[SOGGA] tetragonal MgNb₂Si₂ in P4/mbm: formation energy from the elements = -0.54 eV/atom
[LDA] Ga in P-1: density of states N(E) averaged over approximately EF ± 0.4 eV = 0.357 states/eV per atom
[PET-OMAD-S (machine-learned potential)] Au2SiBi2 in P21/m: formation energy from the elements = 0.06 eV/atom
[r2SCAN+D4] monoclinic ordered Mg₀.₆Zn₀.₄S in C2/m: mean electronic dielectric constant ε∞ = 6.123, mean long-wavelength refractive index = 2.475
[r²SCAN] hexagonal Ni₂SnSb in P6̄m2, biaxial ε∥ = +2.4%, (0001) plane: length of lattice vector a = 4.033 Å, unit-cell edge length c = 4.966 Å, mass per unit volume = 8.497 g/cm3, average nearest-neighbor distance ⟨dNN⟩ = 2.549 Å, min. Sn–1NN distance = 2.644 Å, longest center-to-vertex distance in the Sn coordination polyhedron = 2.644 Å
[HSE06] monoclinic Mg₂ScPd₂ in C2/m, uniaxially strained by +1.6% along [001], zero transverse strain: softest optical mode frequency at q = 0 (negative if unstable) = 80.13 cm⁻¹
[rev-vdW-DF2] MgCoGe in P4/nmm, +1.5% biaxial strain in the (001) plane: density of states N(E) averaged over approximately EF ± 0.2 eV = 0.732 states/eV per atom, total energy per atom referenced to zero strain = 3.470 meV per atom, ⟨σ∥⟩ (tension positive) = 2.225 GPa
[rVV10] Ta2CdCl6 in C2/m: softest optical mode frequency at q = 0 (negative if unstable) = 14.13 cm⁻¹
[PBEsol] MoP in Fm-3m: atomic volume = 14.7 A^3/atom; vs experiment: MoP (P-6m2): volume 14.35 Å³/atom (diffraction)
[PBEsol] orthorhombic ordered Cd₀.₂Mg₀.₈S₀.₂Se₀.₈ in Imm2: static k value = 7.8
[r²SCAN] orthorhombic Sr₂Au₂ZnSi₅ in Amm2 (remark: doubtful): enthalpy of mixing ΔH_mix from the I4mm end members SrAuZn₃ and SrAuSi₃ = 26.40 meV per atom
[GFN1-xTB (tight binding)] In5P4As in I-4m2 (remark: without LO-TO splitting): maximum zone-center phonon frequency (no LO-TO splitting) = 353 cm⁻¹
[HSE06] D022 TaNi₃, biaxial ε∥ = -2.4%, (001) plane (remark: without LO-TO splitting): maximum zone-center phonon frequency (no LO-TO splitting) = 284 cm⁻¹
[AM05] orthorhombic HfSiGe₂O₈ in Cmmm: theoretical minimum direct band gap = 2.136 eV
[r²SCAN] monoclinic ScYO₃ in P2₁/m: average distance from the Sc site to its 7 nearest neighbors = 2.308 Å
[HISS] tetragonal NiPt₅Fe₂ in I4/mmm: density of states N(E) averaged over approximately EF ± 0.2 eV = 0.287 states/eV per atom, DOS spin polarization near EF = -11.06 %, largest single-site spin moment (m_max) = 3.618 μB
[r²SCAN] RbInO2 in R-3m, +1.5% uniaxial strain along [0001]: atomic volume = 15.7 A^3/atom
[r²SCAN] orthorhombic AgC₂N₃ (silver(I) dicyanamide) in Pnma, -2% strain applied along the [001] axis: total energy per atom referenced to zero strain = 0.251 meV per atom, uniaxial tensile stress (negative in compression) = -0.234 GPa
[AM05] tetragonal Na₃Hg₂In₃Te₈ in P4̄: orientationally averaged effective hole mass (harmonic average) = 0.312 m₀
[PET-OMat-S+D3(BJ) (machine-learned potential)] orthorhombic OsPSb in Pmn2₁: bulk modulus = 170 GPa
[SCAN+rVV10] MgLa3O in Pm-3m (remark: doubtful): density of states N(E) averaged over approximately EF ± 0.2 eV = 0.640 states/eV per atom
[HSE06+D3(BJ)] Ti2Sn3S10 in P-3m1: stiffness matrix element C13 = 14.23 GPa, stiffness matrix element C33 = 46.74 GPa, stiffness matrix element C44 = 14.57 GPa, isotropic Poisson ratio (VRH) = 0.228
[PET-OMat-S (machine-learned potential)] PrIrSi in P4/nmm: arithmetic mean of the Voigt and Reuss shear moduli = 62.21 GPa, Hill-averaged Young's modulus = 144.1 GPa, stiffness matrix element C11 = 210.0 GPa, stiffness matrix element C12 = 61.01 GPa, stiffness matrix element C13 = 32.40 GPa, stiffness matrix element C33 = 67.39 GPa
[PBEsol] monoclinic YLuH₄S₄Cl₂ in Pm: formation energy from the elements = -1.19 eV/atom
[PBEsol] orthorhombic ordered Ga₀.₂₅Al₀.₇₅P₀.₅As₀.₅ in Amm2, 6 GPa: theoretical VBM–CBM gap = 0.98 eV
[PBEsol] rhombohedral Cu₃VS₃Te in R3m (remark: without LO-TO splitting): maximum zone-center phonon frequency (no LO-TO splitting) = 441 cm⁻¹
[HSE06+D3(BJ)] Bi4TeSe5 in Cm: atomic volume = 28.1 A^3/atom
[HSE06] trigonal TiV₂Rh₉ in P3̄m1: softest optical mode frequency at q = 0 (negative if unstable) = 102.3 cm⁻¹
[MACE-MPA-0 (machine-learned potential)] alpha-stannous sulfide, biaxial ε∥ = -3%, (001) plane: softest optical mode frequency at q = 0 (negative if unstable) = 33.20 cm⁻¹
[r²SCAN] Zr4V4SiGe3 in I4mm (remark: without LO-TO splitting): maximum zone-center phonon frequency (no LO-TO splitting) = 370 cm⁻¹
[MS0] K2OsO2Br3Cl in Fmm2: formation energy from the elements = -1.22 eV/atom
[AM05] tetragonal Ti₂WIn in P4/mmm: atomic volume = 17.1 A^3/atom